In the lab, Au2 O4 Sr1 (I41/a) shows a = 6.183, c = 10.17 Å (powder X-ray diffraction).
Q: What does r²SCAN give for tetragonal Au2 O4 Sr1 (#88)?
A: The lattice constant a is 6.219 Å, the lattice constant c is 10.21 Å, the density is 9.175 g/cm³ and the mean distance to the nearest neighbour is 2.098 Å.

Task: estimate the GGA-PBE result for tetragonal As2 O9 Pb1 Sb2 (#139).
Answer: lattice constant a 4.105 Å, lattice constant c 25.58 Å, density 5.735 g/cm³, mean distance to the nearest neighbour 2.023 Å and longest distance from O to its first shell of neighbours 2.134 Å

Experimentally, unstrained Lu2S3 (Al2O3 type, R-3c) has a = 6.73, c = 18.21 Å. Experimentally, unstrained Lu2S3 (corundum, R-3c) has a density of 6.26 g/cm³.
Q: What does GGA-PBEsol give for epsilon-Lu2S3 (ε_[11-20] = -1%, uniaxial)?
A: The lattice constant a is 6.673 Å, the lattice constant c is 18.07 Å, the density is 6.425 g/cm³, the mean distance to the nearest neighbour is 2.622 Å, the shortest distance from Lu to its first shell of neighbours is 2.621 Å and the longest distance from Lu to its first shell of neighbours is 2.702 Å.

Experiment gives Ru1 Se2 (Pa-3) a = 5.93 Å (C2 (pyrite type), diffraction) and a density of 8.25 g/cm³ (pyrite).
Task: estimate the PBE+D3(BJ) result for cubic Ru1 Se2 (#205).
Answer: lattice constant a 5.939 Å, density 8.213 g/cm³, mean distance to the nearest neighbour 2.470 Å and shortest distance from Ru to another atom 2.470 Å

Task: estimate the GGA-PBEsol result for hexagonal Bi1 Na6 P1 (#187) (biaxially strained by +2.25% in the (0001) plane).
Answer: lattice constant a 5.299 Å, lattice constant c 9.166 Å, density 2.816 g/cm³, mean distance to the nearest neighbour 2.966 Å, shortest distance from Bi to its first shell of neighbours 3.059 Å and longest distance from Bi to its first shell of neighbours 3.493 Å

As measured, LaAlO3 (Pm-3m) has a = 3.79 Å (E2_1 (perovskite type), listed as cubic, diffraction). As measured, LaAlO3 (rhombohedral perovskite, R-3c) has a density of 6.51 g/cm³.
Task: estimate the GGA-PBEsol result for cubic perovskite LaAlO3.
Answer: lattice constant a 3.771 Å, density 6.622 g/cm³ and mean distance to the nearest neighbour 2.042 Å

Q: What does GGA-PBEsol give for monoclinic Co8 Ge1 Si3 (#6) (ε_[010] = -2%, uniaxial)?
A: The lattice constant a is 4.869 Å, the lattice constant b is 3.618 Å, the lattice constant c is 7.078 Å, the density is 8.369 g/cm³, the mean distance to the nearest neighbour is 2.280 Å and the shortest distance from Ge to its first shell of neighbours is 2.302 Å.

Task: estimate the GGA-PBEsol result for Co4GeSi (P-6m2) (at 6 GPa).
Answer: lattice constant a 3.871 Å, lattice constant c 4.837 Å, density 8.902 g/cm³, mean distance to the nearest neighbour 2.282 Å and mean distance from the Co site to its first shell of neighbours 2.485 Å